CrKSbO6 (P2/c, monoclinic) by hybrid DFT (HSE06) → computed energy gap 3.4 eV
Sn2Hg3Cs2S8 (P-1, triclinic) by r2SCAN+rVV10 → wavenumber of the softest optical phonon 27 cm-1, top of the phonon spectrum at Γ with the LO–TO correction applied 371 cm-1
IrMg2H4 (C2/m, monoclinic) by DFT (r2SCAN) → α²F-weighted log-average phonon energy from r2SCAN 26.6 meV, r2SCAN London penetration depth λ_L in the clean limit 63 nm, r2SCAN superconducting coherence length in the clean limit 151 nm, relative width of the superconducting gap distribution on the Fermi surface (r2SCAN functional) 88 %, r2SCAN-calculated λ × mean-squared phonon energy 1284 meV²
Zn(OH)F (zinc hydroxide fluoride) (Pnma, orthorhombic) by DFT (r2SCAN) → crystallographic density D_x 4.51 g/cm³, E_hull (compound itself excluded from the hull) 25 meV per atom, atomization energy per atom 3.67 eV per atom
InTeBr (P21/c) by r2SCAN+rVV10 → largest principal effective mass of holes 2.09 m₀, separation ΔE between the top valence band and the next lower band at the hole band edge 0.38 eV, minimum interband spacing to the next-higher band over near-edge electron states 0.00 eV, smallest energy separation to the next band among states near the valence band maximum 0.24 eV, average in-plane electron effective mass 0.64 m₀
LaAuTl2 (Cmcm), element: La by PET-MAD, harmonic (on a structure that the potential relaxed and DFT didn't) → lowest Γ-point optical phonon frequency from a machine-learned potential (negative if imaginary) 31 cm-1, MLIP highest zone-center phonon frequency without the non-analytical correction 125 cm-1, phonon ω_min over cell-doubling q (ML potential, < 0 if imaginary) -27 cm-1, wavenumber of the largest imaginary mode from a machine-learned force field (written as negative, 0 if absent) -28 cm-1, phonon ω_max (MLIP) 130 cm-1
Li2BaSi (Pmmn) by DFT (r2SCAN) → magnetization M 0.0 μB/atom
CsVOF4 (cesium tetrafluorooxovanadate(V)) (P4, tetragonal) by r2SCAN+rVV10 → crystallographic density D_x 3.71 g/cm³, E_hull (compound itself excluded from the hull) 24 meV per atom, atomization energy per atom 4.82 eV per atom
Pt3NdB2 (P6/mmm, hexagonal) by DFT (r2SCAN) (remark: 4f moments left out; the magnetic order is undecided) → highest magnetic moment on any atom 0.15 Bohr magnetons, μ_0M_s 0.04 T, unsigned degree of spin polarisation at E_F 0.0 %, energetic preference for ferromagnetism over the lowest-lying alternative ordering 9 meV per magnetic atom
CuBa2LiAs2 (Pmma, orthorhombic) by r2SCAN, averaged at 300 K → mean hole effective mass m_h* 0.34 m₀
MgBaSe2 (Cmc2_1, orthorhombic) by r2SCAN+rVV10 → crystallographic density D_x 4.14 g/cm³, E_hull (compound itself excluded from the hull) 130 meV per atom, atomization energy per atom 4.17 eV per atom
LiSbSe2 (Cm) by r2SCAN+rVV10 → atomic volume 24 Å^3/atom
GaZnMgLi (F-43m, cubic) by DFT (PBE) → crystallographic density D_x 4.16 g/cm³, E_hull (compound itself excluded from the hull) 72 meV per atom, atomization energy per atom 1.87 eV per atom, DOS at E_F 0.22 per eV per atom
wurtzite GaSb (P63mc) by hybrid DFT (HSE06) → computed energy gap 0.7 eV; vs expt.: GaSb (P63mc): band gap 0.84 eV (nanostructure, monochromated valence EELS onset)
double perovskite caesium silver antimony chloride by hybrid DFT (HSE06) → computed energy gap 2.3 eV
MgNaN (P4/nmm, tetragonal) by r2SCAN+rVV10 → computed Kane energy parameter of the lowest vertical band-to-band transition 4.91 eV, computed optical absorption edge minus bandgap 0.07 eV